DFT results

Formula; Symmetry; System; Functional; Remark; Result; measured
cubic Na3SbO4; P-43n; -1% (111) biaxial strain; DFT (PBEsol); -; theoretical E_gap 2.24 eV; -
monoclinic ruthenium oxide RuO4; C2/c; under an applied pressure of 2 GPa; r2SCAN+D3(BJ); -; cell volume per atom 13.3 Å³ per atom; -
cubic Ni3Al7 intermetallic; Im-3m; -; MACE-MPA-0 (machine-learned potential); -; K0 118 GPa; -
cubic LiPd2Sn intermetallic; Fm-3m; -; BLYP; -; "density of states within about 0.2 eV of the Fermi energy 0.425 states/eV per atom; mean Fermi velocity ⟨vF⟩ 8.306 10⁵ m/s; G_VRH 16.99 GPa; E_VRH 47.90 GPa; stiffness matrix element C11 93.55 GPa; stiffness matrix element C12 85.12 GPa"; -
rock-salt InAs; Fm-3m; -; r2SCAN meta-GGA; -; cell volume per atom 22.9 Å³ per atom; InAs (F-43m): volume = 27.79 Å³/atom (diffraction)
15R-SiC; -; +1% (0001) biaxial strain; r2SCAN meta-GGA; -; lattice strain perpendicular to the (0001) planes -0.174 %; -
tetragonal ordered HgTe0.6S0.4; I4/mmm; -; PET-OMAD-S (machine-learned potential); -; cell volume per atom 24.7 Å³ per atom; -
6H-ZnS; P63mc; -; HSE06@PBE; -; theoretical E_gap 3.19 eV; band gap = 3.84 eV (6H)
trigonal platinum manganese selenide Pt2MnSe3; P-3m1; with the lattice vectors of Pt2HgSe3; DFT (PBEsol); -; "density of states within about 0.4 eV of the Fermi energy 0.331 states/eV per atom; spin polarization around the Fermi energy -44.27 %; maximum local spin moment 4.365 Bohr magnetons"; -
hexagonal Hf3Mn2Ga3 intermetallic; P63/mcm; -; DFT (PBE); -; "lattice parameter along the a axis 7.741 Å; lattice parameter c 5.220 Å"; -
monoclinic Ti6GaAl5 intermetallic; C2/m; -; DFT-LDA; -; density of states within about 0.4 eV of the Fermi energy 0.851 states/eV per atom; -
theta-Al2O3; -; under an applied pressure of 2.5 GPa; optB88-vdW; -; directional harmonic mean hole mass ⟨1/mh*⟩⁻¹ 3.836 mₑ; -
CoPd; Pm-3m; -; r2SCAN+rVV10; doubtful; mean Fermi velocity ⟨vF⟩ 3.950 10⁵ m/s; -
orthorhombic BiSeBr; Pnma; -; PBEsol+D3; -; average electron effective mass 0.30 mₑ; -
Co2NiCu2; P3m1; +0.75% uniaxial strain along [0001]; PET-OMat-S (machine-learned potential); -; cell volume per atom 11.2 Å³ per atom; -
ScAlN2; P3m1; at 5 GPa; PBE0; -; theoretical lowest direct band-gap energy E_dir 5.466 eV; -